DFT results

Calculations on an atomically thin sheet of In$_4$Ga$_2$Se$_5$S (ε$_{biax}$ = -1.5% in plane) with PBE+D3 (remark: doubtful) yield an ionization potential of 5.86 eV.
With PBE+D3(BJ), we obtain for HfZrS$_2$Se$_2$ (No. 6) a volume per atom of 23.0 Å3/atom.
Calculations on SrScSn$_2$Si$_2$ (No. 38) with PBEsol yield a unit-cell parameter a of 6.374 Å, a b of 4.208 Å, a length of lattice vector c of 10.18 Å, a ρ$_{calc}$ of 5.182 g/cc, a mean nearest-neighbor separation of 2.877 Å and a min. Sn–1NN distance of 2.845 Å.
Calculations on Y$_2$LuScO$_6$ (No. 156) (P3m1-type order, 30% pairs of dissimilar atoms) with PBE yield a ΔE$_f$ of -3.51 eV/atom.
With PET-OMat-S (machine-learned potential), we obtain for rock-salt zirconium monosulfide a ΔE$_f$ of -1.38 eV/atom.
With SevenNet-0 (machine-learned potential), we obtain for Pd$_2$BiSb (No. 187) a ΔE$_f$ of -0.38 eV/atom.
Calculations on ordered Ge$_{2.5}$Si$_{0.5}$N$_4$ (No. 82) (+4.5% shear deformation between [100] and [001]) with PBE yield a lowest zone-center optical phonon frequency (negative if imaginary) of 151.4 cm^-1, a one-third of the trace of the high-frequency dielectric tensor of 5.707 and an isotropically averaged refractive index n(λ → ∞) of 2.389.
With MACE-MPA-0 (machine-learned potential), we obtain for Y$_4$BiAsO$_4$ (No. 12) a volume per atom of 19.5 Å3/atom.
Calculations on an atomically thin sheet of NaGaSe$_2$ (cell parameters taken from InGaSe$_2$) with PBEsol (remark: doubtful) yield a work function φ of 5.11 eV.
Calculations on rock-salt AlAs (Fm-3m) (+3% biaxial strain in the (001) plane) with LAK yield a D(E) averaged from about 0.2 eV below to about 0.2 eV above E$_F$ of 0.372 states/eV per atom, a mean Fermi speed of 7.167 10⁵ m/s, an energy relative to the unstrained structure of 19.00 meV per atom and an average in-plane stress (σ$_{xx}$ + σ$_{yy}$)/2 (tensile > 0) of 5.030 GPa.
With PBE, we obtain for IrTe2 (Pa-3) (+3% uniaxial strain along [111]) a theoretical band gap E$_g$ of 0.00 eV. In the lab, unstrained IrTe2 (C2/m) shows a band gap of 0 eV (a metal, no gap).
With PBEsol, we obtain for CuZr (No. 8) (biaxially strained by -3% in the (010) plane) a d$_{max}$ from Zr to its first coordination shell of 3.190 Å and an out-of-plane strain ε$_⊥$ for the (010) orientation of 3.032 %.